Calculated properties

SbInO3 (Pnma, orthorhombic) was studied in HSE06 hybrid DFT, where its theoretical E_g^dir equals 3.038 eV.
Within r2SCAN meta-GGA, cubic KNbO3 (at 8 GPa) is found to have a CBM effective mass of 0.41 m₀.
Within DFT (PBEsol), LuGe (Cmcm, orthorhombic) (on the lattice of YGe) is found to have a shear sound speed (polycrystalline) of 2.220 km s⁻¹ and a Debye temperature Θ_D from the average sound velocity of 260.7 K.
Pt3Ir2Co5 (P3m1) was studied in TM, where its D(E) averaged from about 0.2 eV below to about 0.2 eV above E_F equals 1.116 states/eV per atom, its spin polarisation in the vicinity of the Fermi level equals -20.67 % and its largest local magnetic moment (spin contribution) equals 1.923 μB.
Within WC, CsCl-type PdAl (on the lattice of PdGa) is found to have a D(E) averaged from about 0.2 eV below to about 0.2 eV above E_F of 0.325 states/eV per atom and a mean Fermi velocity ⟨v_F⟩ of 9.691 10⁵ m/s.
Within PET-OMat-S (machine-learned potential), ScTiFe2 (P4/mmm) is found to have a G_Hill of 59.07 GPa, an E_VRH of 155.2 GPa, a C11 of 254.7 GPa, a C12 of 79.99 GPa, a C13 of 83.15 GPa and a C33 of 247.8 GPa.
Within PET-MAD-S 1.6 (machine-learned potential), Hf6SnBi2 (P-62c) is found to have a Debye temperature Θ_D from the average sound velocity of 219.7 K.
Within r2SCAN+SOC, FeCo2Pb (Fm-3m, cubic) (on the lattice of FeCo2Ga) is found to have a net magnetization of 1.45 Bohr magnetons per atom.
Within LAK, HgAlNO (Pmma, orthorhombic) is found to have a CBM effective mass of 0.58 m₀.
Within DFT (PBEsol), Ba2OsCoO6 (Fm-3m, cubic) (remark: not the ground state) is found to have a formation enthalpy of -1.90 eV atom⁻¹.
Within r2SCAN meta-GGA, Na4HgP2 (R-3m, rhombohedral) (-0.75% uniaxial strain along [0001]) is found to have a harmonic mean of the directional hole effective masses of 0.828 m₀, a strain energy per atom of 0.108 meV per atom and an applied uniaxial stress (σ > 0 for tension) of -0.712 GPa.
PtMo2Se2Te4 (P-6m2, hexagonal) was studied in HSE06 hybrid DFT (remark: doubtful: it includes the strain energy of another functional's geometry), where its formation enthalpy equals -0.20 eV atom⁻¹.
Mg6SnO8 (Fm-3m) (+0.75% biaxial strain in the (001) plane) was studied in rigid-ion Morse (force field), where its average volume per atom equals 10.7 Å³/atom.
Within DFT (PBEsol), RhNiCu2Al4 (Amm2, orthorhombic) is found to have an average volume per atom of 12.7 Å³/atom.
Within rev-vdW-DF2, PS3F (Pc, monoclinic) (+2.4% biaxial strain in the (100) plane) is found to have a CBM effective mass of 1.28 m₀.
Al (Pa-3, cubic) was studied in SCAN+rVV10, where its average volume per atom equals 16.9 Å³/atom. Experimentally, Al (Fm-3m) has a volume of 16.41 Å³/atom (diffraction).